According to RPBE, tetragonal BiOBr (remark: it relaxed far from the starting structure; the highest polar mode's) has a frequency of the q = 0 transverse optical mode of 460 cm-1.

Experiment gives Mg3(PO4)2 (P21/c) a volume of 12.18 Å³/atom (diffraction). At the PET-MAD (a learned potential that was trained on r2SCAN), at its own relaxed structure and not DFT's level, farringtonite Mg3(PO4)2 (P21/c) shows a volume of 12.2 Å^3/atom.